DFT results

* AgIn2LaZn in I-4m2: HSE06 theoretical E_g 0.00 eV
* Cu3Ti in Pm-3m: EAM (force field) volume 13.2 Å³ per atom
* CoMnRhSn in Pmmm: WC total magnetic moment per atom 1.20 μ_B/atom; vs lab value: CoMnRhSn (F-43m): saturation moment per atom = 1.208 μB (5 K, SQUID magnetometry)
* As4B3In2Sb in Cm: MACE-MPA-0 (machine-learned potential) Debye temperature (elastic) 219.9 K
* CdMgSSe in P-4m2: r²SCAN directional harmonic mean hole mass ⟨1/m_h*⟩⁻¹ 0.497 mₑ
* CdHgMg2Te4 in Pm: SevenNet-0 (machine-learned potential) min. optical phonon freq. at Γ (imag. as negative) 21.76 cm⁻¹
* CGeV2 in R3m: PBEsol aggregate compressional wave velocity V_P 7.292 km s⁻¹, transverse acoustic velocity v_T in polycrystalline form 4.159 km s⁻¹, Debye temperature (elastic) 610.0 K
* CdNaRbTe2 in I-4m2: SevenNet-0+D3(BJ) (machine-learned potential) bulk modulus K 19 GPa
* In4GaAs2P3 in R3m: r²SCAN average electron effective mass 0.05 mₑ
* FH3Na4 in I4/mmm: PBEsol heat of formation -0.83 eV/atom
* Cl2FY in C2/c: PBEsol relative permittivity ε_r (electronic contribution, averaged over directions) 3.555, static refractive index n(0) averaged over directions 1.885
* CdMg3Se4 in R-3m: PBEsol volume 20.8 Å³ per atom
* GaI4Li3 in I4/mmm: LDA average electron effective mass 0.20 mₑ
* AlMo2 in I4/mmm: PET-MAD-S 1.6 (machine-learned potential) heat of formation -0.19 eV/atom
* HfS6Sn2 in R-3, P = 1 GPa: r²SCAN+D3(BJ) min. optical phonon freq. at Γ (imag. as negative) 34.61 cm⁻¹
* AlVO4 in F-43m: PBEsol min. optical phonon freq. at Γ (imag. as negative) 26.47 cm⁻¹, relative permittivity ε_r (electronic contribution, averaged over directions) 2.567, static refractive index n(0) averaged over directions 1.602, optical anisotropy Δn (n_e − n_o) 0.000